Cd₄CuP₃ [#187], at 1 GPa; DFT (PBE); volume per atom: 21 Å³ per atom
MnNiP [#189]; DFT (PBE); theoretical electronic band gap: 0.0 eV
In₆N₅P [#8]; SevenNet-0 (machine-learned potential); K0: 100 GPa
GeSi₃ [#166]; DFT (PBEsol); θD from the mean sound velocity: 517.4 K
K2TaSbO6 [P4/mmm]; HSE06@PBE; theoretical electronic band gap: 1.9 eV
WHfO₅ [#107], at 10 GPa; GLLB-SC; theoretical minimum direct band gap: 3.736 eV
ZnCdW2O8 [P2], -1.6% uniaxial strain along [100]; DFT (PBE); volume per atom: 12 Å³ per atom
zinc-blende SiGe [#216]; GW (G0W0 from PBE); theoretical electronic band gap: 1.1 eV; vs measured: Si0.5Ge0.5 (alloy, amorphous): optical gap = 1.43 eV (film, hydrogenated a-Si,Ge:H, about 50 at.% Ge, magnetron sputtered, Tauc plot)
InGaP2 [P3m1], +1.6% biaxial strain in the (0001) plane, other dimensions held; GFN1-xTB (tight binding); ΔE vs. the undeformed cell: 6.024 meV/atom; mean in-plane stress (negative in compression): 2.429 GPa
CoFeCTe [Pmn21]; DFT (PBE); electronic density of states near the Fermi level (within about 0.2 eV): 0.567 states/eV per atom
HfZr2MoO8 [Pmm2]; DFT (PBEsol); direction-averaged hole mass mh (harmonic mean): 2.288 m_e
Al₃AsSb₂ [#156]; PBEsol+D3(BJ); E_f: -0.1 eV/atom
OII-HfO₂, at 1.5 GPa; PET-OMAD-S (machine-learned potential); volume per atom: 10 Å³ per atom; vs measured: HfO2 (P21/c) at ambient pressure: volume = 11.53 Å³/atom (diffraction)
Mo₂NbTi [#44], +0.8% isotropic strain within the (001) plane; DFT (PBEsol); electronic density of states near the Fermi level (within about 0.2 eV): 0.888 states/eV per atom; ΔE vs. the undeformed cell: 1.651 meV/atom; mean in-plane stress (negative in compression): 2.205 GPa
PbBiO2Cl [Cmcm], -1% biaxial strain in the (100) plane; PET-OMat-S+D3(BJ) (machine-learned potential); volume per atom: 19 Å³ per atom; vs measured: unstrained PbBiO2Cl (Cmcm): volume = 19.49 Å³/atom (diffraction)
NiCo₃Fe₄ [#123]; DFT (PBEsol); volume per atom: 11 Å³ per atom
Co₄NbTa [#216]; MACE-MPA-0 (machine-learned potential); isotropic shear modulus μ (Hill approximation): 77.16 GPa; polycrystalline Young's modulus (Hill): 209.1 GPa; elastic stiffness coefficient c11: 331.0 GPa; elastic stiffness coefficient c12: 195.2 GPa; elastic stiffness coefficient c44: 84.03 GPa
CdZnAsI [R3m]; PBE+D3(BJ); volume per atom: 30 Å³ per atom
Sc₃La₄LuSi₄ [#12]; r2SCAN meta-GGA; electronic density of states near the Fermi level (within about 0.4 eV): 0.977 states/eV per atom
Ru₃Nb₂Ta [#123]; SevenNet-0 (machine-learned potential); volume per atom: 16 Å³ per atom
CdMgTe₂ [#156]; DFT (PBEsol); E_f: -0.6 eV/atom
MnNa₅O₄ [#31]; PBE+U; lattice constant a: 7.884 Å; b-axis lattice constant: 6.064 Å; c lattice constant: 5.879 Å
GeSSe, sheet, +2% biaxial strain in its plane; WC (remark: doubtful); ionization potential (IP): 6.5 eV
Na₆PBi [#166]; PW91; volume per atom: 25 Å³ per atom
Ta2W2CN3 [Imm2], +2.4% uniaxial strain along [100]; DFT (PBEsol); electronic density of states near the Fermi level (within about 0.2 eV): 0.248 states/eV per atom; ΔE vs. the undeformed cell: 10.86 meV/atom; σ (uniaxial, tension positive): 13.90 GPa
KSrCO3F [P-6m2], +1.5% uniaxial strain along [0001]; DFT (PBEsol); volume per atom: 16 Å³ per atom; vs measured: unstrained KSrCO3F (P-6m2): volume = 16.07 Å³/atom (293 K, diffraction)
SnSi7C8 [P3m1], -3% uniaxial strain along [11-20]; DFT (PBE); volume per atom: 11 Å³ per atom
Li₂AsBiO₆ [#146]; DFT (PBE) (remark: doubtful: it includes the strain energy of another functional's geometry); E_f: -1.4 eV/atom
HfPbO₃ [#87]; DFT (PBE); direction-averaged hole mass mh (harmonic mean): 1.250 m_e
AgKO₂ [#63]; DFT (PBEsol); lowest zone-centre optic mode frequency (negative when imaginary): 83.31 cm⁻¹; ⟨ε∞⟩: 4.027; long-wavelength refractive index n∞ averaged over polarisation directions: 2.007
Al₂YLuO₆ [#123]; HSE06@PBE; theoretical electronic band gap: 4.8 eV
Sr2RuTiO6 [I4/m]; DFT (PBEsol); electronic density of states near the Fermi level (within about 0.2 eV): 0.284 states/eV per atom; spin polarisation of the electronic states near the Fermi level: -51.44 %; largest local magnetic moment (spin contribution): 1.328 μB